First-principles data

We ran r2SCAN+rVV10 on C8H10N6O5 (space group P21) and found that its atomic volume is 9.5 Å³ per atom.
When tetragonal K4YPu3O12 (space group I4/mmm) is calculated with r²SCAN, the atomic volume is 15.5 Å³ per atom.
When monoclinic C2H7CuNO6P2 (space group P21/c) is calculated with r2SCAN+rVV10, the atomic volume is 9.2 Å³ per atom. Experimentally, it has a volume of 9.50 Å³/atom (diffraction).
We ran r2SCAN+rVV10 on monoclinic RhGeSe4 (space group C2/m) and found that its atomic volume is 20.6 Å³ per atom.
When orthorhombic BaNiGe3 (space group Cmcm) is calculated with r²SCAN, the atomic volume is 20.5 Å³ per atom.
We ran r²SCAN on orthorhombic YPd4Ge (space group Pmma) and found that its atomic volume is 17.2 Å³ per atom.
When monoclinic PbBrCl5 (space group C2/c) is calculated with r2SCAN+rVV10, the atomic volume is 39.0 Å³ per atom.
We ran r2SCAN+rVV10 on triclinic C32H28Ag2F2N2O4 (space group P-1) and found that its atomic volume is 9.5 Å³ per atom.
We ran r²SCAN on tetragonal Ca2YW2O8(AsO4) (space group I41/a) and found that its atomic volume is 12.5 Å³ per atom. In experiments on Ca2YW2O8(AsO4) (I41/a), the volume is 12.41 Å³/atom (293 K, diffraction).
We ran r²SCAN on tetragonal BaFeSi3 (space group I4mm) and found that its atomic volume is 19.2 Å³ per atom.
We ran r²SCAN on tetragonal BaCuGa6 (space group P4/mmm) and found that its atomic volume is 19.7 Å³ per atom.
When triclinic C14H16FN5O3 (space group P-1) is calculated with r2SCAN+rVV10, the atomic volume is 8.6 Å³ per atom.
We ran r²SCAN on Nb3V4Sn2 (space group P-3m1) and found that its atomic volume is 16.9 Å³ per atom.
When tetragonal MgPd6Zn (space group P4/mmm) is calculated with r²SCAN, the atomic volume is 14.8 Å³ per atom.
We ran r2SCAN+rVV10 on triclinic SnF3 (space group P-1) and found that its atomic volume is 14.6 Å³ per atom.
We ran r2SCAN+U on orthorhombic RaPuO4 (space group Pbcm) and found that its atomic volume is 16.6 Å³ per atom.